At the GGA-PBE level, the (0001) surface plane of phenacite-type Ge3N4 (6.2 Å thick film) shows an E_vac − E_VBM of 6.2 eV.
According to r²SCAN, a sheet of Sn6TeSSe10 (remark: doubtful) has an E_vac − E_VBM of 6.2 eV.
According to GGA-PBEsol, a sheet of Al8Te4SeS3 (remark: doubtful) has an E_vac − E_VBM of 4.9 eV.
According to GGA-PBE, the (010) surface plane of Ga2Al3As2Sb3 (Cm, monoclinic) (6.4 Å thick film) has an E_vac − E_VBM of 5.0 eV.
At the GGA-PBE level, the (010) surface plane of GeSiO4 (P21/c, monoclinic) (8.7 Å thick film) shows an E_vac − E_VBM of 8.4 eV.
At the LDA level, a sheet of TiGaCl6 (R3) (2 layers) shows an E_vac − E_VBM of 5.6 eV.
At the GGA-PBE level, the (110) surface plane of CdGeP2 chalcopyrite (10.1 Å thick film) shows an E_vac − E_VBM of 5.4 eV.
At the GGA-PBE level, an isolated sheet of V3ReS8 shows an E_vac − E_VBM of 6.0 eV.
According to GGA-PBEsol, the (010) surface plane of ZrTiN2O (Cc, monoclinic) (8.1 Å thick film) has an E_vac − E_VBM of 5.9 eV.
According to PW91, an isolated sheet of Bi2Sb2Se2STe3 (remark: doubtful) has an E_vac − E_VBM of 5.5 eV.
At the RPBE level, the (11-20) surface plane of RbAsF6 (R-3, rhombohedral) (7.8 Å thick film) shows an E_vac − E_VBM of 9.3 eV.
According to GGA-PBEsol, a film with its surfaces parallel to the (11-20) planes of TlBiTe2 (ca. 11 Å thick, outermost bismuth exchanged for lutetium) has an E_vac − E_VBM of 4.5 eV.
At the r2SCAN+rVV10 level, an isolated sheet of WSeS (C2/m, monoclinic) (thickness 1 layer) shows an E_vac − E_VBM of 5.6 eV.
According to GGA-PBE, the (110) surface plane of Li2ClBr (P4/mmm, tetragonal) (10.7 Å thick film) has an E_vac − E_VBM of 6.9 eV.
According to LDA, an isolated sheet of BiSbS3 (Cm, monoclinic) (thickness 1 layer) (remark: doubtful) has an E_vac − E_VBM of 6.5 eV.
According to GGA-PBE, the (010) surface plane of KYC4 (C2/m, monoclinic) (3.9 Å thick film) has an E_vac − E_VBM of 5.9 eV.
According to HSE, the (001) surface of stishovite (SiO2) (P42/mnm) (4.0 Å film) has an E_vac − E_VBM of 8.1 eV. As measured, SiO2 (amorphous) has an ionisation energy of 9.4 eV.
According to PBE0@PBE, the (010) surface plane of BaGa2As2 (P21/c, monoclinic) (15.2 Å thick film) has an E_vac − E_VBM of 4.8 eV.
According to PBE0@PBE, an isolated sheet of InGaSe2 (R3m, rhombohedral) (thickness 1 layer) (remark: doubtful) has an E_vac − E_VBM of 6.9 eV.
At the LDA level, a sheet of 3R-WS2 (R3m) (3 layers) (remark: doubtful) shows an E_vac − E_VBM of 5.1 eV. In experiments on WS2 (R3m), the ionisation energy is 5.74 eV (film, 1 layer).
At the MS2 level, the (100) surface plane of SnGeO4 (P-421m, tetragonal) (9.3 Å thick film) shows an E_vac − E_VBM of 8.2 eV.
According to HSE06@PBE, an isolated sheet of Ga4Te2SeS (Cm, monoclinic) (thickness 1 layer) (remark: doubtful) has an E_vac − E_VBM of 6.0 eV.
According to PBE+D3(BJ), an isolated sheet of Bi2ScSbSe2Te4 (Pm, monoclinic) (thickness 1 layer) (remark: doubtful) has an E_vac − E_VBM of 5.3 eV.
According to r²SCAN, the (11-20) surface plane of alpha-GeTe (R3m, rhombohedral) (10.4 Å thick film) has an E_vac − E_VBM of 4.9 eV.